Calculations on orthorhombic Hg4ZnS2Se3 in Imm2, No. 44 with PET-OMat-S (machine-learned potential) yield a volume per atom of 27.6 Å3/atom.
With AFQMC, we obtain for rhombohedral MgB2GeO6 in R-3, No. 148 an atomization energy per atom of 5.956 eV per atom.
Calculations on rhombohedral Sc3As2 in R-3m, No. 166 with DFT (PBEsol) yield a formation energy of -1.03 eV per atom.
Calculations on rhombohedral ScKS2 in R-3m, No. 166 with DFT-LDA yield a volume per atom of 21.5 Å3/atom. Measurements on ScKS2 (R-3m) find a volume of 22.76 Å³/atom (292 K, diffraction).
With PET-MAD-S 1.6+D3(BJ) (machine-learned potential), we obtain for monoclinic Sr2H4SeS3 in Cm, No. 8 a volume per atom of 22.3 Å3/atom.
Calculations on monoclinic AlVO4 in C2/m, No. 12 with hybrid DFT (HSE06) yield a crystallographic density Dx of 3.591 g/cc, a mean nearest-neighbour distance of 1.720 Å, a lattice parameter a of 9.612 Å, a lattice parameter b of 8.620 Å, a cell length c of 6.685 Å and an angle between the a and c axes of the conventional cell of 108.6 degrees.
Calculations on Mg4HgZnTe6 in P3m1 (on the lattice of Cd4HgZnTe6) with DFT (r2SCAN) (remark: without LO-TO splitting) yield a highest Γ-point phonon frequency of 271 cm⁻¹.
With MACE-MPA-0 (machine-learned potential), we obtain for tetragonal Ta2InAl in I-4m2, No. 119 (remark: without LO-TO splitting) a highest Γ-point phonon frequency of 149 cm⁻¹.
With MACE-MPA-0 (machine-learned potential), we obtain for orthorhombic CoNi3Cu2Sn2 in Fmmm, No. 69 a Voigt–Reuss–Hill shear modulus of 62.46 GPa, a VRH-averaged elastic modulus E of 163.5 GPa, a largest normal-mode wavenumber at the simulation cell's Brillouin-zone center of 240.5 cm⁻¹, an alloy formation enthalpy from the P4/mmm parent compounds Ni2CuSn and Co2CuSn of 1.003 meV/atom, a ν_VRH of 0.309 and a speed of sound (longitudinal, polycrystalline) of 4.914 km s⁻¹.
With HISS, we obtain for Mg4Mn4Si3Ge in I4mm (+1% uniaxial strain along [110]) (remark: not the ground state) a DOS within ~0.4 eV of EF of 0.235 states/eV per atom, a spin polarization near the Fermi level of -16.63 % and a maximum spin magnetic moment on a single atom of 4.354 μB.
Calculations on rhombohedral Li2MgHgF6 in R3, No. 146 with DFT-LDA yield a calculated energy gap of 2.80 eV.
With DFT (PBEsol), we obtain for cubic Nb3CrC4 in Pm-3m, No. 221 ((001)-plane biaxial strain: -2%) a volume per atom of 10.2 Å3/atom.